We ran MS-PBEl on trigonal Cs2AgIrCl6 [P-3m1, No. 164] and found that its average volume per atom is 33.5 A^3/atom.

When rhombohedral La2Pd3Ge [R-3m, No. 166] is calculated with PBEsol, the average volume per atom is 19.3 A^3/atom.

When orthorhombic MgPt2Ni [Cmmm, No. 65] is calculated with r2SCAN, the average volume per atom is 14.1 A^3/atom.

When rhombohedral Cd4HgS4Se [R3m, No. 160] is calculated with Stillinger-Weber (force field), the average volume per atom is 25.5 A^3/atom.

We ran GFN1-xTB (tight binding) on wurtzite InP [P63mc, No. 186] (uniaxial strain ε = +1% along [1-100]) and found that its average volume per atom is 26.8 A^3/atom. In the lab, unstrained InP (F-43m) shows a volume of 25.27 Å³/atom (diffraction).

When M-YTaO4 [C2/c, No. 15] (uniaxial strain ε = +3% along [100]) is calculated with HSE06, the average volume per atom is 12.3 A^3/atom. When unstrained YTaO4 (P2/c) is measured, the volume is 12.21 Å³/atom (diffraction).

We ran LDA on monoclinic MgHg5S5Se [Cm, No. 8] and found that its average volume per atom is 24.9 A^3/atom.

When tetragonal Ir3Si [P4/mmm, No. 123] is calculated with MACE-MPA-0 (machine-learned potential), the average volume per atom is 13.7 A^3/atom.

We ran SevenNet-l3i5 (machine-learned potential) on BeAgVO4 [I-4] and found that its average volume per atom is 13.5 A^3/atom.

We ran r2SCAN+SOC on monoclinic Cs2Cd2SnTe4 [C2/m, No. 12] and found that its average volume per atom is 38.9 A^3/atom.

When La3ZnIn2 [P4/mmm] (+1.5% biaxial strain in the (001) plane) is calculated with r2SCAN, the average volume per atom is 29.8 A^3/atom.

We ran r2SCAN+SOC on La3Ga2 [I4/mmm] and found that its average volume per atom is 28.4 A^3/atom.

When orthorhombic TiHfNbC3 [Imm2, No. 44] is calculated with r2SCAN+SOC, the average volume per atom is 11.3 A^3/atom.

We ran HSE06 on cubic AuCu [P213, No. 198] and found that its average volume per atom is 15.2 A^3/atom. Experimentally, AuCu (P4/mmm) has a volume of 14.39 Å³/atom (diffraction).

When Cs3RbNa2Sb2 [P3m1] is calculated with r2SCAN, the average volume per atom is 44.9 A^3/atom.

When tetragonal NaAg4Cl5 [I4/mmm, No. 139] (uniaxial strain ε = -0.75% along [001]) is calculated with GFN1-xTB (tight binding), the average volume per atom is 21.1 A^3/atom.

We ran HSE06 on C15 HfV2 [Fd-3m, No. 227] and found that its average volume per atom is 16.0 A^3/atom. Experimentally, it has a volume of 16.87 Å³/atom (diffraction).

We ran PBEsol0 on rhombohedral RbCrS2 [R3m, No. 160] and found that its average volume per atom is 20.8 A^3/atom.

We ran HSE06 on orthorhombic KTlAgTaSe4 [I222, No. 23] and found that its average volume per atom is 28.4 A^3/atom.

We ran r2SCAN on RbKZn2Sb2 [P-3m1] and found that its average volume per atom is 32.4 A^3/atom.

When rhombohedral CuNiGe4 [R-3m, No. 166] is calculated with optPBE-vdW, the average volume per atom is 17.0 A^3/atom.

When Y2Rh4Ga3BC2 [Amm2] is calculated with PET-MAD-S 1.6 (machine-learned potential), the average volume per atom is 15.8 A^3/atom.

When tetragonal MgBePb2As4 [I-4, No. 82] is calculated with HISS, the average volume per atom is 25.6 A^3/atom.

When wurtzite GaP [P63mc, No. 186] (at 1 GPa) is calculated with WC, the average volume per atom is 20.3 A^3/atom. Experiment gives GaP (F-43m) at ambient pressure a volume of 20.24 Å³/atom (diffraction).